Tl3AsSe3 (R3m): calculated and measured properties

Static dielectric constant
- calculated, r2SCAN and r2SCAN+rVV10: 23.9
- expt.: 34.5
- expt.: 26 (microwave measurement at 9.6 GHz)

Density
- calculated, DFT-PBE: 6.976 g/cm³
- calculated, DFT-PBEsol: 7.881 g/cm³
- calculated, DFT-r2SCAN: 7.284 g/cm³
- calculated, DFT-HSE06: 7.107 g/cm³
- calculated, r2SCAN+rVV10: 7.63 g/cm³
- calculated, HSEsol: 7.68 g/cm³
- expt.: 7.83 g/cm³

C11
- calculated, DFT-PBEsol: 28.5 GPa
- calculated, DFT-HSE06: 18.9 GPa
- calculated, DFT (LDA): 38.8 GPa
- calculated, LAK: 21.3 GPa
- calculated, r2SCAN+rVV10: 34.1 GPa
- calculated, vdW-DF-cx: 34.7 GPa
- calculated, OFR2: 29.6 GPa
- calculated, r2SCAN+D3: 31.2 GPa
- calculated, optB86b-vdW: 31.8 GPa
- calculated, DFT-PBE: 16.3 GPa
- calculated, SCAN: 26.3 GPa
- calculated, DFT-r2SCAN: 24.5 GPa
- calculated, PBE0: 20.2 GPa
- calculated, r2SCAN0: 26.4 GPa
- expt.: 33.9 GPa (acoustic velocity)

C33
- calculated, r2SCAN0: 23.9 GPa
- calculated, DFT-r2SCAN: 25.6 GPa
- calculated, PBE0: 19 GPa
- calculated, vdW-DF-cx: 36.8 GPa
- calculated, DFT-HSE06: 17.4 GPa
- calculated, LAK: 22.9 GPa
- calculated, OFR2: 30.4 GPa
- calculated, vdW-DF2: 19.4 GPa
- calculated, DFT (LDA): 38.6 GPa
- calculated, revPBE+D3: 35.5 GPa
- calculated, DFT-PBEsol: 28.4 GPa
- calculated, vdW-DF3-opt2: 32.9 GPa
- calculated, DFT-PBE: 16 GPa
- calculated, optB88-vdW: 29.9 GPa
- expt.: 37.2 GPa (acoustic velocity)